Computed values

TiW (Cmmm) ((001) plane strained biaxially by +2%, remaining dimensions unchanged) was studied in DFT-PBEsol, where its mean nearest-neighbour distance equals 2.724 Å, its shortest center-to-vertex distance in the Ti coordination polyhedron equals 2.724 Å and its d_max from Ti to its first coordination shell equals 2.807 Å.

Within DFT (LDA), Y2Sc4InN7 (Cm) (-0.75% strain applied along the [100] axis) is found to have a CBM effective mass of 0.33 m_e.

SrAu2ZrSe4 (Imm2) was studied in DFT-PBE, where its ΔE_f equals -0.78 eV/atom.

Within GFN1-xTB (tight binding), WMoS2Se2 (P-6m2) (under 4 GPa) is found to have a minimum optical phonon frequency ω_min at the Γ point (imaginary modes negative) of 37.20 1/cm.

Within DFT-PBEsol, AlGaHfMoO8 (Cm) (remark: doubtful) is found to have a hole effective mass m_h* harmonically averaged over directions of 6.127 m_e.

α-cristobalite SiO2 (P41212) was studied in PET-OMat-S+D3(BJ) (machine-learned potential), where its G_H equals 31.47 GPa, its aggregate Young's modulus Y (VRH) equals 57.99 GPa, its C11 equals 42.03 GPa, its C12 equals 22.16 GPa, its C13 equals -4.43 GPa and its C33 equals 43.39 GPa. When it is measured, the shear modulus is 39.1 GPa (α-cristobalite, 298 K, Voigt-Reuss-Hill average), the Young's modulus is 65.17 GPa (α-cristobalite, 298 K, isotropic aggregate average from single-crystal elastic constants), the C11 is 59.4 GPa (single crystal, Brillouin scattering), the C12 is 3.8 GPa (single crystal, Brillouin scattering), the C13 is -4.4 GPa (single crystal, Brillouin scattering) and the C33 is 42.4 GPa (Brillouin scattering).

Within DFT-PBE, Hf2Si4CGe5 (P3m1) is found to have a density of electronic states g(E) within roughly 0.4 eV on either side of the Fermi level of 0.558 states/eV per atom.

yellow-phase CsSnI3 (Pnma) was studied in DFT-PBEsol, where its ρ equals 4.906 g/cc, its mean nearest-neighbour distance equals 3.244 Å, its cell length a equals 10.39 Å, its lattice parameter b equals 4.690 Å, its c lattice constant equals 17.57 Å and its average of the 6 shortest interatomic distances from the Sn site equals 3.180 Å. Experiment gives CsSnI3 (Pnma) a = 10.35, b = 4.763, c = 17.684 Å (300 K, X-ray diffraction, on the paper's own axes).